Computed values

PBE0 predicts that Janus SnSSe (+1% biaxial (0001) strain at constant perpendicular cell length) has a calculated band gap of 2.09 eV. When SnSSe (alloy, P-3m1) is measured, the band gap is 1.59 eV (nanostructure, diffuse reflectance).
LDA gives CoNiGe2 in Pmc21 a density of states within about 0.2 eV of the Fermi level of 0.387 states/eV per atom.
r2SCAN gives α-SeBr (under an applied pressure of 2 GPa) a calculated band gap of 0.92 eV.
LDA gives Zr4H5 in P-42m a density of states within about 0.2 eV of the Fermi level of 0.462 states/eV per atom.
r2SCAN gives Fe6CoNi in Amm2 (+1% biaxial strain in the (001) plane) a magnetic moment of 2.36 μB per atom.
vdW-DF-cx predicts that Lu2O2Se in P-3m1 has a volume of 16.1 Å³ per atom.
PBEsol predicts that GaAl6Sb7 in I-4m2 (-0.5% biaxial strain parallel to (001)) has a lattice constant a of 4.340 Å, a lattice constant c of 43.24 Å, a density of 4.420 g/cm³, a mean distance to the nearest neighbour of 2.662 Å, a shortest distance from Sb to its first shell of neighbours of 2.652 Å and a longest distance from Sb to its first shell of neighbours of 2.666 Å.
LDA gives KCo2SbAs in I4mm (under uniaxial strain of -2.25% in the [001] direction, other dimensions fixed) a density of states within about 0.2 eV of the Fermi level of 0.434 states/eV per atom.
PBE predicts that Ba2TiSnO6 in P4/mmm (under an applied pressure of 12 GPa) has a calculated band gap of 2.00 eV.
Stillinger-Weber (force field) gives Cd7ZnS4Te4 in R3m (under uniaxial strain of +3% in the [0001] direction, other dimensions fixed) an energy relative to the unstrained cell of 7.481 meV/atom and a uniaxial stress, positive in tension of 2.759 GPa.
r2SCAN predicts that Cs2LiCrF6 in P-3m1 has a magnetic moment of 0.30 μB per atom.
r2SCAN predicts that Ag2Co2AlGaO6 in Pmm2 (moments aligned ferromagnetically) (remark: doubtful: it includes the strain energy of another functional's geometry) has a formation energy of -1.38 eV per atom.
r2SCAN gives CoPt3Ni2Si3 in P3m1 a density of states within about 0.2 eV of the Fermi level of 0.411 states/eV per atom, a spin polarisation near the Fermi level of -25.15 % and a largest spin moment on one atom of 2.108 μB.
PET-OMat-S (machine-learned potential) predicts that HfTiO4 in P2_12_12 has a volume of 11.5 Å³ per atom.
PET-MAD-S 1.6 (machine-learned potential) predicts that Ag2ZrWO6 in R-3 has a lowest optical phonon at the zone centre (negative if imaginary) of 66.77 cm⁻¹.
PBE+D3(BJ) gives NbWS4 in P-6m2 (+3% biaxial strain in the (0001) plane) a lattice constant a of 3.321 Å, a lattice constant c of 11.91 Å, a density of 5.914 g/cm³, a mean distance to the nearest neighbour of 2.457 Å, a shortest distance from Nb to its first shell of neighbours of 2.470 Å and a longest distance from Nb to its first shell of neighbours of 2.470 Å.